Calculated properties

| Formula | Symmetry | System | Method | Remark | Result | measured |
|---|---|---|---|---|---|---|
| chromium hafnium zirconium sulfide (Cr2HfZr2S8) | C2/m, no. 12 | - | OFR2 | - | computed electronic band gap 0.00 eV | - |
| anatase TiO2 | I41/amd, no. 141 | -1% [100] uniaxial strain | DFT-r2SCAN | - | median energy of optical excitations 5.914 eV; E_strained − E_unstrained 0.977 meV per atom; uniaxial stress σ (positive in tension) -2.609 GPa | - |
| Mg3MoN4 | Pmn21 | +1.5% biaxial strain in the (010) plane | HSE06+BSE | - | Eb (lowest direct exciton) 0.881 eV; lowest bright exciton energy 3.760 eV; n(589 nm) with excitonic effects 2.429 | - |
| lithium yttrium oxide (LiYO2) | P4/nmm, no. 129 | - | r²SCAN+D3(BJ) | - | me* 0.56 m_e | - |
| intermetallic Ni3AuSn2 | P63/mmc, no. 194 | (0001) plane strained biaxially by +0.75% | DFT-PBEsol | - | atomic volume 16.4 Å^3/atom | - |
| Na2PtO3 | C2/m | - | CAM-B3LYP | - | atomic volume 11.1 Å^3/atom | Na2PtO3 (C2/c): volume = 11.23 Å³/atom (diffraction) |
| strontium nickel oxide (SrNiO2) | Cmcm, no. 63 | - | DFT-r2SCAN | - | crystallographic density Dx 5.525 g/cm^3; average nearest-neighbor distance ⟨dNN⟩ 2.082 angstrom; lattice parameter a 3.305 angstrom; lattice parameter b 11.50 angstrom; c 5.642 angstrom; mean distance between the nickel site and the 4 closest atoms 1.943 angstrom | a = 3.581, b = 16.362, c = 3.915 Å (diffraction, on the paper's own axes) |
| intermetallic Ti5Cu6Al | Immm, no. 71 | (010) plane strained biaxially by +1.6% | DFT-r2SCAN | - | magnetic moment 0.38 μB per atom | - |
| C22H12N2O2S | P-1, no. 2 | under 0.5 GPa | DD-r²SCANH | - | computed electronic band gap 2.37 eV | - |
| indium gallium magnesium sulfide (InGaMgS4) | R3m, no. 160 | - | DFT (LDA) | - | computed lowest direct band-gap energy E_dir 0.884 eV | - |
| intermetallic Zr3Co8In | P3m1, no. 156 | FM spin arrangement | DFT-HSE06 | doubtful: it includes the strain energy of another functional's geometry | ΔEf -0.23 eV/atom | - |
| indium gallium tin oxide (In2Ga2SnO8) | C2/m, no. 12 | - | evGW0@r²SCAN | - | computed lowest direct band-gap energy E_dir 3.287 eV | - |
| thallium vanadium oxide (Tl3VO4) | Imm2, no. 44 | - | DFT-PBEsol | - | atomic volume 19.1 Å^3/atom | - |
| Li2PtBr6 | Fm-3m | - | DFT-r2SCAN | - | atomic volume 28.9 Å^3/atom | - |
| intermetallic Fe5GaIn2 | P4/mmm, no. 123 | under 20 GPa | SevenNet-0 (machine-learned potential) | doubtful: it relaxed to a cell whose proportions differ from the given one's by over 8% | atomic volume 12.4 Å^3/atom | - |
| intermetallic Fe2Ga3 | P-3m1, no. 164 | - | MACE-MPA-0 (machine-learned potential) | - | ΔEf -0.14 eV/atom | - |
| C16H11IO | P1, no. 1 | - | rVV10 | doubtful | me* 5.19 m_e | - |
| TaAg8 | I4/mmm | +1.6% biaxial strain in the (001) plane | DFT-PBEsol | - | lattice parameter a 8.967 angstrom; c 3.771 angstrom; crystallographic density Dx 11.43 g/cm^3; average nearest-neighbor distance ⟨dNN⟩ 2.818 angstrom; smallest first-neighbour distance of silver 2.811 angstrom; maximum first-shell Ag–neighbour separation r_max 3.014 angstrom | - |
| copper manganese hafnium sulfide (Cu2MnHfS4) | I-42m, no. 121 | biaxially strained by +2% in the (010) plane, cell otherwise fixed | LC-ωPBE | - | magnetic moment 0.00 μB per atom | - |
| intermetallic Mg4IrPtAl2 | P-6m2, no. 187 | under 2 GPa | DFT-r2SCAN | - | lattice parameter a 4.302 angstrom; c 8.577 angstrom; crystallographic density Dx 6.504 g/cm^3; average nearest-neighbor distance ⟨dNN⟩ 2.654 angstrom; smallest first-neighbour distance of aluminum 2.484 angstrom; maximum first-shell Al–neighbour separation r_max 2.484 angstrom | - |
| titanium tantalum cobalt germanide (Ti3TaCo4Ge4) | Pmm2, no. 25 | - | MACE-MPA-0 (machine-learned potential) | - | isotropic shear modulus μ (Hill approximation) 48.91 GPa; Hill-averaged Young's modulus 131.9 GPa; νH 0.349; longitudinal wave speed cL in a polycrystal 4.988 km/s; isotropic aggregate VS 2.403 km/s; Debye temperature ΘD from the average sound velocity 334.5 K | - |
| gold silver oxide (AuAgO2) | R-3m, no. 166 | - | DFT (LDA) | - | lowest optical phonon frequency at Γ (imaginary shown as negative) 79.26 cm⁻¹ | - |
| Ag8Ni | I4/mmm | - | DFT-PBEsol | - | atomic volume 15.9 Å^3/atom | - |
| intermetallic Ta6Mo | I4/mmm, no. 139 | biaxially strained by -4.5% in the (110) plane, cell otherwise fixed | DFT-PBEsol | - | computed electronic band gap 0.00 eV | - |
| indium gold oxide (InAu3O6) | P-1, no. 2 | - | DFT-r2SCAN | - | atomic volume 13.7 Å^3/atom | - |
| anorpiment (As2S3) | P-1 | at 0.5 GPa | r²SCAN+D3(BJ) | - | lattice parameter a 5.731 angstrom; lattice parameter b 8.704 angstrom; c 10.18 angstrom; crystallographic density Dx 3.412 g/cm^3; average nearest-neighbor distance ⟨dNN⟩ 2.257 angstrom; smallest first-neighbour distance of arsenic 2.251 angstrom | As2S3 (P-1): a = 5.758, b = 8.717, c = 10.268 Å (single crystal, single-crystal X-ray diffraction, on the paper's own axes); As2S3 (auripigment (orpiment), P21/c) at ambient pressure: density = 3.49 g/cm³ |
| wurtzite MgTe | - | -1.5% [11-20] uniaxial strain | HSE06+BSE | - | n(589 nm) with excitonic effects 2.776 | - |
| InBiSb2Te6 | Imm2, no. 44 | - | EV93 | - | computed electronic band gap 0.00 eV | - |
| CO2 | Cmce, no. 64 | - | rVV10 | - | isotropic shear modulus μ (Hill approximation) 4.77 GPa; Hill-averaged Young's modulus 12.38 GPa; relative total energy (Pbcn phase taken as zero) -4.97 meV per atom; νH 0.297 | CO2 (Pa-3): Poisson's ratio = 0.26 (80 K); CO2 (solid, Pa-3): Young's modulus = 13.12 GPa (80 K) |
| Ag2ReF6 | P-3m1 | - | DFT-HSE06 | - | computed electronic band gap 2.64 eV | - |
| Sb2S2Se | R-3m, no. 166 | - | PET-OMat-S+D3(BJ) (machine-learned potential) | - | lowest optical phonon frequency at Γ (imaginary shown as negative) 55.37 cm⁻¹ | - |
| GaSF | P3m1, no. 156 | under 1 GPa | G0W0+BSE | - | n(589 nm) with excitonic effects 2.083 | - |